Computed values

When the (100) face of ordered In0.4Al0.6Sb (No. 119) (6.7 Å thick layer) is calculated with DFT-HSE06, the surface energy σ is 0.6 J/m².

We ran DFT-r2SCAN on the (11-20) surface of BaYPd2Ga2 (P-3m1) (4.5 Å film) and found that its D(E) averaged from about 0.2 eV below to about 0.2 eV above EF is 0.835 states/eV per atom.

When a neutral Ni vacancy (6-fold site) in PtNi5Se8 (I-4m2) (28-atom cell, from the pure elements) is calculated with DFT-r2SCAN, the defect formation enthalpy ΔHf is 1.9 eV.

When Te_P (site 2 of 6) in ordered W0.25Mo0.75P1.5As0.5 (No. 8) (1 out of 18) is calculated with SOGGA, the D(E) averaged from about 0.4 eV below to about 0.4 eV above EF is 0.212 states/eV per atom.

When Zn substituting for Fe in ε-FeSi (P213) (1 in 16) is calculated with BLYP, the total magnetization of the cell is 0.000 μ_B and the maximum site-projected spin moment is 0.000 μ_B.

When an isolated sheet of LuOBr (lutetium oxide bromide) (No. 166) (2 ML) is calculated with MS0, the conduction-band effective mass is 0.89 m₀.

We ran DFT-r2SCAN on Cr substituting for W in Nb5WC3 (P3m1) (1 in 4) and found that its D(E) averaged from about 0.4 eV below to about 0.4 eV above EF is 0.412 states/eV per atom.

When InS (Pnnm) is measured, the band gap is 1.9 eV (single crystal, 300 K, optical measurements). We ran HSE06+D3 on InS (R-3m) and found that its calculated band gap is 1.7 eV.

We ran DFT-PBEsol on the (110) face of Ni2 Pt1 Rh1 (No. 99) (5.7 Å thick layer) and found that its workfunction is 5.3 eV.

When the (110) face of La1 O1 S1 (No. 64) (5.4 Å thick layer) is calculated with DFT-PBEsol, the surface energy σ is 1.0 J/m².

When neutral F_i in ordered Mg0.25Cd0.375Zn0.375S (No. 6) (32-atom simulation cell) is calculated with DFT-r2SCAN, the displacement d_max of the most displaced host atom is 0.365 Å.

We ran DFT-PBEsol on the (100) surface of Ag2In2Sn (P4/mbm) (12.3 Å film) and found that its workfunction is 4.2 eV.

We ran BLYP on neutral V_Ga in ordered Sc0.5Ga0.25Al0.25N (No. 12) (32-atom simulation cell) and found that its calculated widest DOS gap near the Fermi level EF is 1.505 eV and its calculated HOMO-LUMO gap is 0.000 eV.

We ran optB88-vdW on neutral Mo_Bi in Bi1 F6 Mo1 (No. 148) (32-atom simulation cell) and found that its total magnetization of the cell is 15 μ_B and its maximum site-projected spin moment is 2.652 μ_B.

We ran DFT-PBEsol on the (11-20) surface of IrNiSi4 (R-3m) (5.9 Å film) and found that its calculated band gap is 0.0 eV.

We ran DFT-PBEsol on Ga1 Ir2 Ta1 (No. 123) and found that its D(E) averaged from about 0.4 eV below to about 0.4 eV above EF is 0.419 states/eV per atom.

When the (010) face of ordered In0.25Al0.75P0.75As0.25 (No. 8) (9.9 Å thick layer) is calculated with DFT-r2SCAN, the EA is 4.4 eV.

When O14 Pb1 Sr1 Ti6 (No. 6) is calculated with DFT (LDA) (remark: doubtful: it includes the strain energy of another functional's geometry), the energy of mixing ΔE_mix (reference states: PbTi3O7 and SrTi3O7, both in space group P21/m) is -1.154 meV per atom.

We ran DFT-r2SCAN on neutral V_La in LaYO3 (lanthanum yttriate) (No. 156) (30-atom simulation cell) and found that its total magnetization of the cell is 2.998 μ_B and its maximum site-projected spin moment is 0.262 μ_B.

When As substituting for Si in Ba2Pt5Si (I4mm) (1 in 4) is calculated with DFT-PBEsol, the D(E) averaged from about 0.4 eV below to about 0.4 eV above EF is 0.332 states/eV per atom.

We ran HISS on Mo_Ta in GdTaO4 (gadolinium orthotantalate) (No. 13) (doped with 12.5% molybdenum) (remark: doubtful) and found that its calculated widest DOS gap near the Fermi level EF is 3.262 eV.

When neutral V_O in Au2 Ba1 O2 (No. 141) (30-atom simulation cell) is calculated with B3PW91, the calculated widest DOS gap near the Fermi level EF is 2.769 eV and the calculated HOMO-LUMO gap is 2.769 eV.

We ran SCAN+rVV10 on the (11-20) face of Co1 Cu1 Ge2 Hf2 (No. 156) (8.1 Å thick layer) (remark: doubtful: it includes the strain energy of another functional's geometry) and found that its surface energy σ is 2.4 J/m².

When Al4 Ni7 Pt1 (No. 6) is calculated with DFT-r2SCAN, the theoretical density is 8.443 g cm⁻³, the mean nearest-neighbour distance is 2.410 Å, the lattice parameter along the a axis is 5.030 Å, the lattice parameter b is 3.768 Å, the lattice constant c is 7.408 Å and the interaxial angle β in the conventional cell is 90.65 deg.

We ran DFT-PBEsol on Hg_Ag in Ag2 S1 Se2 Sn1 (No. 8) (1 out of 12) (remark: doubtful) and found that its ΔE_sub is 0.2 eV.

We ran MS-PBEl on Al3 Pd1 Ta2 (No. 194) (remark: doubtful: it includes the strain energy of another functional's geometry) and found that its formation energy from the elements is -0.5 eV per atom.

We ran HSE12s on Pt_Ni in Ni1 Y2 Zn1 (No. 225) (1 out of 8) and found that its D(E) averaged from about 0.4 eV below to about 0.4 eV above EF is 0.557 states/eV per atom.

We ran DFT-PBEsol on neutral Ag_Al (site 1 of 3) in Ag3 Al4 Ba2 Zn1 (No. 115) (40-atom simulation cell) and found that its D(E) averaged from about 0.4 eV below to about 0.4 eV above EF is 0.615 states/eV per atom.

In experiments on bulk SnS (orthorhombic distorted rocksalt), the band gap is 1.1 eV. When the (010) face of SnS (stannous sulfide) (No. 19) (14.8 Å thick layer) is calculated with DFT-HSE06, the calculated band gap is 1.6 eV.

We ran DFT (LDA) on the (10-11) face of Ca4 S3 (No. 166) (6.8 Å thick layer) (remark: doubtful) and found that its D(E) averaged from about 0.2 eV below to about 0.2 eV above EF is 0.465 states/eV per atom.

When the (100) face of Mn1 N3 Zn2 (No. 36) (4.7 Å thick layer) is calculated with DFT-HSE06 (remark: not the ground state), the calculated band gap is 1.3 eV.

We ran DFT-r2SCAN on the (010) face of Be1 Ge1 N2 (No. 33) (8.9 Å thick layer) and found that its EA is 3.4 eV.